Simulation summary

We ran PET-OMAD-S (machine-learned potential) on WTeO6 in R-3 and found that its V/N is 12 Å³/atom.
We ran MACE-MPA-0 (machine-learned potential) on Hf2GeO6 in Immm and found that its V/N is 10 Å³/atom.
We ran DFT-PBE on La2AuZn in P4/mmm (+0.8% biaxial strain in the (001) plane) and found that its V/N is 27 Å³/atom.
When yttrium hexaboride in Pm-3m is calculated with DFT-PBEsol, the V/N is 10 Å³/atom.
We ran MACE-MPA-0 (machine-learned potential) on Zr6NiTe2 in P-62m and found that its V/N is 21 Å³/atom.
We ran SevenNet-l3i5+D3(BJ) (machine-learned potential) on potassium tetrafluoromanganate(II) in I4/mmm (-1.5% uniaxial strain along [110]) and found that its V/N is 17 Å³/atom.
When PbPdS2 in Imma is calculated with DFT-r2SCAN, the V/N is 22 Å³/atom.
When Ni3TlTe3 in P63/m is calculated with DFT-PBEsol, the V/N is 21 Å³/atom.
When MnFe4B2P in I4/mcm (-1.5% biaxial strain in the (100) plane) is calculated with DFT-PBEsol, the V/N is 9 Å³/atom.
We ran DFT-PBE on face-centered cubic iridium (at 4.5 GPa) and found that its V/N is 14 Å³/atom. As measured, Ir (Fm-3m) at ambient pressure has a volume of 14.15 Å³/atom (diffraction).
When WVO4 in I-4m2 (started as F222) is calculated with DFT-PBE, the V/N is 12 Å³/atom.
We ran MACE-MPA-0 (machine-learned potential) on Mg4HfSiO8 in C2/m (at 16 GPa) and found that its V/N is 10 Å³/atom.
When Heusler LiNi2Sn (+2% biaxial strain in the (110) plane) is calculated with DFT-PBE, the V/N is 14 Å³/atom. Experiment gives unstrained LiNi2Sn (Fm-3m) a volume of 13.25 Å³/atom (diffraction).
When PtCuAl3 in P-3m1 is calculated with DFT-PBE, the V/N is 16 Å³/atom.
We ran DFT-r2SCAN on silicon-II and found that its V/N is 15 Å³/atom. In experiments on Si (Fd-3m), the volume is 20.02 Å³/atom (diffraction).
When gallium(III) arsenide in P63/mmc (at 1.5 GPa) is calculated with DFT (LDA), the V/N is 22 Å³/atom. Measurements on GaAs (F-43m) at ambient pressure find a volume of 22.59 Å³/atom (diffraction).
When cubic BZO in Pm-3m is calculated with PET-OMAD-S (machine-learned potential), the V/N is 15 Å³/atom. Experimentally, BaZrO3 (Pm-3m) has a volume of 14.73 Å³/atom (diffraction).
We ran PET-OMat-S (machine-learned potential) on TiNb2N3 in C2/m and found that its V/N is 11 Å³/atom.
When beta-silicon nitride (+1% uniaxial strain along [0001]) is calculated with CHGNet 0.3.0+D3(BJ) (machine-learned potential), the V/N is 10 Å³/atom. In the lab, unstrained Si3N4 (P63/m) shows a volume of 10.40 Å³/atom (295 K, diffraction).
We ran DFT-PBE on InGa2Bi3 in P3m1 (-1.6% biaxial strain in the (0001) plane) and found that its V/N is 35 Å³/atom.
When ZnSn3O4 in Pmm2 is calculated with r2SCAN+D3(BJ), the V/N is 17 Å³/atom.
We ran PBE+D3(BJ) on Sn3S5Se in P3m1 (at 1.5 GPa) and found that its V/N is 22 Å³/atom.
We ran revTPSS on PbSnSTe in P4/mmm and found that its V/N is 30 Å³/atom.
We ran DFT-PBEsol on La4ZnAs4O in P-43m (+1.5% biaxial strain in the (001) plane) and found that its V/N is 25 Å³/atom.